r²SCAN+rVV10 run on RbInBr₂ in Pnma finished: shear modulus = 8 GPa, Young's modulus = 19 GPa
HSE06 with spin-orbit coupling where it matters, over all directions run on SiP in R3m finished: electron effective mass = 0.32 electron masses
DFT-r2SCAN run on orthorhombic CaSnO₃ finished: shear modulus = 89 GPa, Young's modulus = 227 GPa; vs measured: shear modulus 89.3 GPa (powder, ultrasonic interferometry)
G₀W₀@r²SCAN run on LiGaO₂ in Cm finished: electrons' onset of fast impact ionisation by G0W0 = 13.5 eV, holes' onset of fast impact ionisation by G0W0 = 12.9 eV, lifetime of electrons 15 eV above the conduction bottom by G0W0 = 5.19 fs, calculated band gap by G0W0, as the ionisation rates use it = 4.55 eV; vs measured: LiGaO2 (Pna21): band gap 5.6 eV (powder, optical band gap)
DFT-r2SCAN run on Sr₃LaTi₄N₈(001) surface in P2₁/m finished: work function = 2.27 eV
r²SCAN+rVV10 run on Li₂CaB₃(130) surface in Cmcm finished: surface energy = 0.87 J/m²
r²SCAN, harmonic run on RuZn₅ in Immm, element: Zn finished: lowest optical phonon at Γ (negative if imaginary) by r2SCAN = 42 cm⁻¹, highest phonon at Γ without the LO shift by r2SCAN = 240 cm⁻¹, lowest phonon among the waves that double the cell (negative if imaginary) by r2SCAN = 34 cm⁻¹, most imaginary phonon (negative, or 0 if there is none) by r2SCAN = 0 cm⁻¹, top of the phonon spectrum by r2SCAN = 260 cm⁻¹, mean phonon frequency by r2SCAN = 152 cm⁻¹
r²SCAN+U run on FeNbO4 in Pbcn, (100) surface finished: surface energy = 0.72 J/m²
Boltzmann equation in r²SCAN run on Sm2O3 in C2/m, temperature: 300 finished: mean width of the phonons, as a share of their frequency, in r2SCAN at 300 K = 9.6 %
DFT-r2SCAN run on tetragonal V₅Si₃ finished: formation energy = -0.62 eV per atom; vs measured: formation enthalpy -395 kJ/mol
DFT-r2SCAN run on Cu2Si in Fm-3m finished: density = 6.26 g/cm³, energy above competing phases = 134 meV/atom, cohesive energy = 4.09 eV/atom, states at Fermi level = 0.35 per eV per atom
DFT-r2SCAN run on LiNb3O8 in P21/c finished: formation energy = -2.86 eV per atom
a fit to the RPA's screening (on r²SCAN's bands) run on BeGaAsTe in P3m1 finished: inverse range of the screening = 1.20 Å⁻¹
DFT-HSE06 run on GeB2Te in I-42d, temperature: 300 finished: lattice thermal conductivity along c at 300 K by the Boltzmann equation in HSE06 = 88.43 W/(m K)
DFT-r2SCAN run on Ba₂Y₂O₅ in C2/m finished: magnetic moment = 0.00 μB per atom
r²SCAN+rVV10 run on B1 CaPo finished: volume = 34.3 Å³ per atom